Computed values

We ran PBE+U on Y4Hf3MnO14 (space group R-3m) and found that its magnetic moment per atom is 0.1 μB/atom. We ran PBE+U on VPO4F (space group C2/c) and found that its magnetic moment per atom is 0.1 μB/atom. We ran WC on tetragonal NiLiO2 (space group P4/mmm) (+1.5% equibiaxial strain in (110)) and found that its magnetic moment per atom is 0.0 μB/atom. We ran DFT-PBEsol on WCoNi2 (space group Pmmm) (remark: not the ground state) and found that its magnetic moment per atom is 0.0 μB/atom. When orthorhombic Ni5Pt (space group Cmmm) (under uniaxial strain of -1% in the [001] direction) is calculated with BLYP, the magnetic moment per atom is 0.6 μB/atom. When orthorhombic Ni3CoO4 (space group Cmmm) is calculated with DFT-PBE, the magnetic moment per atom is 1.1 μB/atom. When hexagonal CoWGe (space group P-62m) (↑↓↑↓ spin stacking of (0001) planes) is calculated with LDA (VWN), the magnetic moment per atom is 0.0 μB/atom. We ran DFT-PBE on Li2MnV3O8 (space group R3m) (at 2 GPa, started as R3m) and found that its magnetic moment per atom is 0.6 μB/atom. When TiVO4 (space group Pmn21) is calculated with WC, the magnetic moment per atom is 0.2 μB/atom. We ran PBE+U on monoclinic Al4Gd2Ba6O15 (space group C2) and found that its magnetic moment per atom is 0.5 μB/atom. When rhombohedral VSiCSn (space group R3m) is calculated with rev-vdW-DF2, the magnetic moment per atom is 0.3 μB/atom. When FePtPdNi (space group R3m) (+2% biaxial strain in the (10-10) plane, other dimensions held) is calculated with vdW-DF-cx, the magnetic moment per atom is 1.0 μB/atom. When Heusler Ni2MnSn (space group Fm-3m) (+1.6% biaxial strain in the (111) plane, other dimensions held) is calculated with BLYP, the magnetic moment per atom is 1.0 μB/atom. Experimentally, unstrained Ni2MnSn (Fm-3m) has a saturation moment per atom of 1.012 μB (saturation magnetisation). We ran DFT-PBEsol on C14 Laves phase NbFe2 (space group P63/mmc) and found that its magnetic moment per atom is 0.7 μB/atom. When Co8SiN (space group P-42m) is calculated with PBE+D2, the magnetic moment per atom is 0.8 μB/atom. We ran PBE+U on rutile-type NiF2 (+2.4% equibiaxial strain in (001)) and found that its magnetic moment per atom is 0.0 μB/atom.